[PET-OMAD-S (machine-learned potential)] HfZr₃Ge₄Sb₄ (space group I4mm, #107): V/N = 20.5 Å³/atom
[PBEsol] CdHgSeTe (space group R3m, #160), ε_biax = +2% in the (0001) plane: lowest q = 0 optical phonon frequency ν_opt (minus sign if imaginary) = 20.53 cm⁻¹
[PBEsol] V4Co4SiGe3 (space group P-43m), at 16 GPa (remark: without LO-TO splitting): top zone-centre optical mode = 431 cm⁻¹
[MS2] W₃Rh₂Pt (space group P3m1, #156): V/N = 14.9 Å³/atom
[HSE06] Ca2MgCrO6 (space group I4/m): calculated smallest valence-to-conduction band gap at the same k-point = 1.724 eV
[LDA] CdInPSe (space group R3m, #160): electron effective mass = 0.03 m0
[r2SCAN] V3Al4 (space group Immm): lowest q = 0 optical phonon frequency ν_opt (minus sign if imaginary) = -115.9 cm⁻¹
[r2SCAN] Pb₃SnSTe₃ (space group R3m, #160): V/N = 32.2 Å³/atom
[rVV10] 3R-tantalum disulfide, (0001) biaxial strain, ε_∥ = +2%, ε_⊥ = 0: electronic density of states near the Fermi level (within about 0.2 eV) = 0.885 states/eV per atom, mean carrier speed at the Fermi energy = 2.267 10⁵ m/s, energy difference ΔE with respect to the unstrained lattice = 12.20 meV atom⁻¹, half-trace of the in-plane stress tensor (compression negative) = 4.663 GPa
[r2SCAN+D3(BJ)] Hf₂PtSe₃Te₃ (space group Cm, #8), under uniaxial strain of -3% in the [010] direction, other dimensions fixed: energy difference ΔE with respect to the unstrained lattice = 8.880 meV atom⁻¹, uniaxial normal stress (compression negative) = -3.611 GPa
[PBEsol] BaHBrCl (space group Pm, #6), at 1 GPa: calculated band gap = 5.04 eV
[r2SCAN+D3(BJ)-ATM] KSrRhF6 (space group P312) (remark: without LO-TO splitting): top zone-centre optical mode = 532 cm⁻¹
[r2SCAN] ordered Hg₀.₅Zn₀.₅S (space group Cm, #8): ΔH_f = -0.60 eV per atom
[rVV10] Al₂Ga₂TeSSe₄ (space group Pm, #6) (remark: doubtful: the gap is so narrow that the bands may be inverted): electron effective mass = 0.11 m0
[HSE06] NbRh₂Cu (space group Fm3̄m, #225): calculated band gap = 0.00 eV
[r2SCAN] TiRh4Al3 (space group I4/mmm) (remark: without LO-TO splitting): top zone-centre optical mode = 375 cm⁻¹
[PBEsol] YZrPb (space group P4/nmm, #129) (remark: without LO-TO splitting): top zone-centre optical mode = 205 cm⁻¹
[HSE12s] TaIr2Ni (space group P4/mmm): lowest q = 0 optical phonon frequency ν_opt (minus sign if imaginary) = 123.5 cm⁻¹
[PBEsol] CrB-type calcium monosilicide (space group Cmcm, #63) (remark: without LO-TO splitting): top zone-centre optical mode = 382 cm⁻¹ [measured: CaSi (Cmcm): highest zone-centre phonon 355.9 cm⁻¹ (film, micro-Raman at room temperature)]
[LDA] Sr3Ca3SnS8 (space group R-3m): electron effective mass = 0.33 m0
[AK13] Mg₃InAlS₆ (space group R3m, #160): electron effective mass = 0.90 m0
[TASK] In₄AlPAs₄ (space group I4̄m2, #119): calculated smallest valence-to-conduction band gap at the same k-point = 1.287 eV
[PBEsol] LaScCu2 (space group Fm-3m) (remark: without LO-TO splitting): top zone-centre optical mode = 160 cm⁻¹
[TASK] YGeNO2 (space group Imma): reciprocal of the direction-averaged inverse hole effective mass = 0.818 m0
[vdW-DF2] Ti₂PdAg (space group Fm3̄m, #225): V/N = 18.0 Å³/atom
[mBEEF] Pb₃SnSe₂Te₂ (space group R3m, #160) (remark: doubtful: it includes the strain energy of another functional's geometry): ΔH_f = -0.41 eV per atom
[PBEsol] Zr₂As (space group I4/mmm, #139), uniaxial strain ε = +1% along [001]: V/N = 19.2 Å³/atom
[PBEsol+D3(BJ)] K₃HCl₂ (space group P3̄m1, #164): mean clamped-ion dielectric constant = 2.492, isotropically averaged refractive index n(λ → ∞) = 1.579, extraordinary minus ordinary refractive index = -0.004
[LDA] Mo₂RhNi (space group Pmmm, #47): lowest q = 0 optical phonon frequency ν_opt (minus sign if imaginary) = 132.6 cm⁻¹
[PBEsol+SOC] HfVP (space group P6̄2m, #189): electronic density of states near the Fermi level (within about 0.2 eV) = 0.929 states/eV per atom, largest local magnetic moment (spin contribution) = 0.687 μB, largest magnitude of the atomic orbital moment μ_L = 0.029 μB
[LDA] AlGe2Sb (space group I-42d): calculated smallest valence-to-conduction band gap at the same k-point = 0.429 eV
[r2SCAN] Ag₂MnSiS₃Se (space group Cm, #8): net magnetization = 0.62 Bohr magnetons per atom